Cr₃Sn (Pm3̄n), on the lattice of Cr3Al by AM05 -> net magnetic moment μ 0.0 μ_B/atom
HfCrRuAl (F4̄3m), spins up-up-down-down by WC -> net magnetic moment μ 0.0 μ_B/atom
UAsTe (P4/nmm), +4.5% biaxial strain in the (001) plane, other dimensions held by AM05 -> net magnetic moment μ 0.7 μ_B/atom; vs observed: unstrained UAsTe (I4/mmm): saturation moment per atom = 0.43 μB (magnetization)
NbMn₂Ga (Fm3̄m), on the lattice of MoMn2Ga by AM05 -> net magnetic moment μ 0.5 μ_B/atom
K₂CuC₂O₆ (Fdd2), at 9 GPa by PBEsol -> net magnetic moment μ 0.1 μ_B/atom
EuSe₂ (Immm) by PBEsol -> net magnetic moment μ 2.0 μ_B/atom; vs observed: EuSe2 (tetragonal, I4/mcm): saturation moment per atom = 2.333 μB (single crystal, in a saturating field, 2 K, isothermal magnetisation)
Fe₅B₂Si (I4/mcm) by MS-B86bl -> net magnetic moment μ 1.2 μ_B/atom; vs observed: saturation moment per atom = 1.133 μB (tetragonal Cr5B3 type, ceramic, 5 K, SQUID magnetometry)
wurtzite MnS by WC (remark: not the ground state; doubtful: differences from other cells or methods may come from unequal k-meshes, smearings or other settings) -> net magnetic moment μ 2.4 μ_B/atom
Hf₂MnCo₃ (R3̄m), -1% biaxial strain in the (0001) plane by OFR2 -> net magnetic moment μ 0.6 μ_B/atom
RbCrSe₂ (R3̄m), spins parallel by AM05 -> net magnetic moment μ 0.8 μ_B/atom
CsNiBr3 (P63/mmc) by PBEsol -> net magnetic moment μ 0.4 μ_B/atom
Ba3SrNi2P2O12 (P-4m2) by r2SCAN -> net magnetic moment μ 0.3 μ_B/atom
NbCo₂Sb (Fm3̄m) by r2SCAN -> net magnetic moment μ 1.0 μ_B/atom
SrMnIn₃ (Pm3̄m), -1% uniaxial strain along [001] by PBEsol -> net magnetic moment μ 0.0 μ_B/atom
CmO₂ (Fm3̄m), -1.5% biaxial strain in the (111) plane by PBEsol+SOC -> net magnetic moment μ 1.9 μ_B/atom
MgMnF6 (Fm-3m), spins up-down-up-down by r2SCAN -> net magnetic moment μ 0.0 μ_B/atom